DFT results

When GaAl2N3 in Cmc2_1 (-2.4% biaxial strain in the (001) plane, other dimensions held) is calculated with GGA-PBEsol, the calculated minimum direct band gap is 3.563 eV. In experiments on GaAl2N3 (alloy, P63mc), the band gap is 4.87 eV (film, optical transmittance and reflectance).
When tetragonal SrHfO3 in I4/mcm (+2.25% uniaxial strain along [100], other dimensions held) is calculated with GGA-PBE (remark: without LO-TO splitting), the highest Γ-point phonon frequency is 787 cm⁻¹.
When Al2Ni in Immm is calculated with GGA-PBEsol, the volume is 13.2 Å^3/atom.
We ran PET-OMat-S+D3(BJ) (machine-learned potential) on rhombohedral Sb2Se3 (remark: without LO-TO splitting) and found that its highest Γ-point phonon frequency is 208 cm⁻¹. Experiment gives Sb2Se3 (orthorhombic Pbnm, Pnma) a highest zone-centre phonon of 213.3 cm⁻¹ (single crystal, Raman spectroscopy).
We ran PBE+D3(BJ) on K2SrH2Br2 in P4/mmm (at 4 GPa) and found that its volume is 25.6 Å^3/atom.
When δ-TaN in Fm-3m is calculated with rVV10, the volume is 11.1 Å^3/atom. Measurements on TaN (P6/mmm) find a volume of 11.31 Å³/atom (diffraction).
We ran GGA-PBEsol on AlBN2 in P-4m2 and found that its lowest optical phonon frequency at Γ (imaginary shown as negative) is 423.5 cm⁻¹, its orientationally averaged electronic relative permittivity ε_r,∞ is 4.859, its directionally averaged long-wavelength refractive index is 2.204 and its extraordinary minus ordinary refractive index is 0.005.
When PbSi3 in Fmm2 is calculated with PET-MAD-S 1.6 (machine-learned potential), the volume is 26.0 Å^3/atom.
We ran HSE06@PBE on ZrSiC2 in P3m1 (P3m1 order with 38% unlike pairs) and found that its calculated bandgap energy is 1.72 eV.
We ran GGA-PBEsol on ScCu2PS2 in I4/mmm (-1% uniaxial strain along [100]) (remark: doubtful) and found that its longitudinal stress in uniaxial tension (+) or compression (−) is -0.975 GPa.
When ordered PtGe0.5Si0.5 in Pmc2_1 (-1.2% uniaxial strain along [001]) is calculated with GGA-PBEsol, the density of states N(E) averaged over approximately E_F ± 0.2 eV is 0.239 states/eV per atom, the strain energy is 1.364 meV per atom and the longitudinal stress in uniaxial tension (+) or compression (−) is -2.128 GPa.
We ran MACE-MPA-0 (machine-learned potential) on Pt6ZnIn in P4/mmm and found that its B_0 is 190 GPa.
When ordered TlCl0.8I0.2 in P4/mmm is calculated with HSE03, the calculated minimum direct band gap is 2.974 eV.
When HfV3O8 in P-4m2 is calculated with GGA-PBE, the volume is 10.1 Å^3/atom.
We ran GGA-PBE on Ta4VC5 in C2/m (at 6 GPa) and found that its density of states N(E) averaged over approximately E_F ± 0.2 eV is 0.361 states/eV per atom.
We ran GGA-PBE on InAl2BN4 in P3m1 and found that its ΔE_f is -0.55 eV atom⁻¹.
We ran HSE06@PBE on ordered LiTa0.5Nb0.5O3 in R-3 and found that its calculated bandgap energy is 4.72 eV.
We ran r²SCAN on InSc5N6 in Cm and found that its Sc-site bond length averaged over the 4 nearest neighbours is 2.172 Å.
We ran PET-OMat-S (machine-learned potential) on VReIr6 in P-6m2 (+0.75% biaxial strain in the (10-10) plane) and found that its strain energy is 3.641 meV per atom and its half-trace of the in-plane stress tensor (compression negative) is 5.297 GPa.
We ran GGA-PBEsol on ordered Cd0.5Zn0.5O in Pmc2_1 (+1.5% biaxial strain in the (010) plane) and found that its strain energy is 2.163 meV per atom and its half-trace of the in-plane stress tensor (compression negative) is 1.786 GPa.
When wurtzite AlSb in P6_3mc is calculated with LDA, the polycrystalline shear modulus in the Voigt-Reuss-Hill approximation is 31.45 GPa, the VRH Young's modulus is 79.59 GPa, the elastic tensor component C11 is 103.0 GPa, the elastic tensor component C12 is 37.71 GPa and the elastic tensor component C13 is 26.98 GPa. In the lab, AlSb (F-43m) shows a shear modulus of 33 GPa (polycrystal, 298 K). In the lab, AlSb (zincblende, F-43m) shows a Young's modulus of 79.4 GPa (isotropic polycrystal average).
When PbSrZr2O6 in R3m is calculated with SevenNet-0 (machine-learned potential), the lowest optical phonon frequency at Γ (imaginary shown as negative) is -131.3 cm⁻¹.
We ran GGA-PBEsol on ordered CdS0.75Se0.25 in Pmm2 (+1.6% biaxial strain in the (001) plane) and found that its calculated minimum direct band gap is 0.775 eV.
We ran GGA-PBE on rutile GeO2 in P42/mnm and found that its ρ_calc is 5.936 g cm⁻³, its ⟨d_NN⟩ is 1.900 Å, its unit-cell parameter a is 4.489 Å, its unit-cell edge length c is 2.905 Å and its Ge-site bond length averaged over the 6 nearest neighbours is 1.916 Å. As measured, it has a density of 6.239 g/cm³ (tetragonal, 298 K) and a = 4.4, c = 2.87 Å (C4 (rutile) type).
When W2N in P-31m (-1% biaxial strain in the (0001) plane) is calculated with r²SCAN (remark: doubtful), the density of states N(E) averaged over approximately E_F ± 0.2 eV is 0.571 states/eV per atom.
We ran SCAN on Pb3Ti2SnO9 in Cm and found that its calculated bandgap energy is 2.54 eV.
When Sn5Ge3Si4 in P3m1 (-3% uniaxial strain along [1-100]) is calculated with HSEsol, the calculated bandgap energy is 0.00 eV.
We ran GGA-PBEsol on TaMoN2 in Imm2 (+2.4% uniaxial strain along [010]) and found that its density of states N(E) averaged over approximately E_F ± 0.2 eV is 0.411 states/eV per atom, its strain energy is 12.44 meV per atom and its longitudinal stress in uniaxial tension (+) or compression (−) is 16.22 GPa.
When BaPbO2 in Pma2 is calculated with GGA-PBEsol, the calculated minimum direct band gap is 1.725 eV.
We ran GFN1-xTB (tight binding) on Ge15Si in Pm (-4.5% uniaxial strain along [010]) and found that its volume is 23.7 Å^3/atom.
When VSe2 in Pnnm is calculated with GGA-PBE, the ρ_calc is 5.939 g cm⁻³, the ⟨d_NN⟩ is 2.485 Å, the unit-cell parameter a is 5.470 Å, the cell length b is 6.295 Å, the unit-cell edge length c is 3.392 Å and the Se-site bond length averaged over the 3 nearest neighbours is 2.497 Å.
We ran LDA on GeSiN2O in P2_1 (+2.4% biaxial strain in the (001) plane, other dimensions held) and found that its electron effective mass is 0.42 mₑ.